We ran PBE on Nd6NiGe2S14 in P3 and found that its mean atomic volume is 23 Å³/atom.
We ran MACE-MPA-0 (machine-learned potential) on ZrSiO4 in P321 and found that its mean atomic volume is 21 Å³/atom. Measurements on ZrSiO4 (I41/amd) find a volume of 10.88 Å³/atom (diffraction).
When Bi2In4SeTe8 in Cm is calculated with r²SCAN+D3(BJ), the mean atomic volume is 32 Å³/atom.
We ran PBEsol on Pb3HfZr2Se9 in P3m1 (4 GPa) and found that its mean atomic volume is 27 Å³/atom.
We ran r²SCAN+D3(BJ) on Sn7ZnO8 in Pmm2 (-1% isotropic strain within the (001) plane) and found that its mean atomic volume is 17 Å³/atom.
We ran PBE+U on RbCdCoF5 in Imma and found that its mean atomic volume is 18 Å³/atom.
When Mo2S3Se in P21/m (+2.4% biaxial strain in the (001) plane) is calculated with LDA, the mean atomic volume is 18 Å³/atom.
When SiGeO4 in Cmmm (-0.75% isotropic strain within the (001) plane) is calculated with PBEsol, the mean atomic volume is 9 Å³/atom.
When CSi2 in P3m1 is calculated with LAK, the mean atomic volume is 13 Å³/atom.
We ran SevenNet-l3i5 (machine-learned potential) on GeSnSi4N8 in P1 (+2.4% uniaxial strain parallel to [100]) and found that its mean atomic volume is 11 Å³/atom.
We ran LDA on Ga2InN3 in P3m1 and found that its mean atomic volume is 13 Å³/atom.
When InAlPBi in Pmm2 is calculated with PBE, the mean atomic volume is 29 Å³/atom.
We ran PET-OMat-S (machine-learned potential) on AlN in F-43m (3 GPa) and found that its mean atomic volume is 11 Å³/atom. When AlN (P63mc) at ambient pressure is measured, the volume is 10.43 Å³/atom (diffraction).
When AlBN2 in Pmm2 (at 2 GPa) is calculated with r²SCAN+D3(BJ), the mean atomic volume is 11 Å³/atom.
We ran PET-OMat-S (machine-learned potential) on KAlMo2O8 in P-3m1 (6 GPa) and found that its mean atomic volume is 14 Å³/atom.
We ran PET-MAD-S 1.6 (machine-learned potential) on AgWO3 in Pm-3m and found that its mean atomic volume is 12 Å³/atom.
When ThCr2Si2-type BaRu2As2 in I4/mmm is calculated with PBE, the mean atomic volume is 22 Å³/atom.
We ran vdW-DF-C09 on Ge2N2O in Cmc2_1 (-0.5% uniaxial strain parallel to [001]) and found that its mean atomic volume is 14 Å³/atom. Experiment gives unstrained Ge2N2O (Cmc21) a volume of 13.68 Å³/atom (diffraction).
When In3NPAs in P3m1 is calculated with PBE, the mean atomic volume is 24 Å³/atom.
We ran PET-MAD-S 1.6 (machine-learned potential) on Sn2GeSeTe2 in P-3m1 (-1.5% biaxial strain in the (10-10) plane) and found that its mean atomic volume is 28 Å³/atom.
When NaCuHg in P-6m2 is calculated with RPBE (remark: doubtful: it relaxed to a cell whose proportions differ from the given one's by over 8%), the mean atomic volume is 21 Å³/atom.
When C7Sn in Cm is calculated with MACE-MPA-0 (machine-learned potential), the mean atomic volume is 11 Å³/atom.
When AlB7N8 in Cm (at 1 GPa) is calculated with PET-OMat-S+D3(BJ) (machine-learned potential), the mean atomic volume is 9 Å³/atom.
When schreibersite (Fe3P) (-1% uniaxial strain parallel to [001]) is calculated with PET-OMat-S (machine-learned potential), the mean atomic volume is 11 Å³/atom.
We ran RPBE on Ni4GeSi3 in R3 (-1.5% isotropic strain within the (11-20) plane) and found that its mean atomic volume is 12 Å³/atom.
We ran PBEsol on InGaPAs in P3m1 and found that its mean atomic volume is 24 Å³/atom.
We ran Tersoff (force field) on GeSi3 in P3m1 (-2% biaxial strain in the (10-10) plane) and found that its mean atomic volume is 20 Å³/atom.
We ran LDA on Ba2PSbTe6 in Fm-3m and found that its mean atomic volume is 33 Å³/atom.
When Ga2AlN3 in Cm is calculated with PBEsol, the mean atomic volume is 11 Å³/atom.
We ran PBEsol on CaFeF4 in I4/mcm and found that its mean atomic volume is 13 Å³/atom.
We ran LDA on 1T-HfS2 in P-3m1 (-1% biaxial strain in the (0001) plane) and found that its mean atomic volume is 20 Å³/atom.
We ran LDA on CdPb6Se2Te5 in R3m and found that its mean atomic volume is 39 Å³/atom.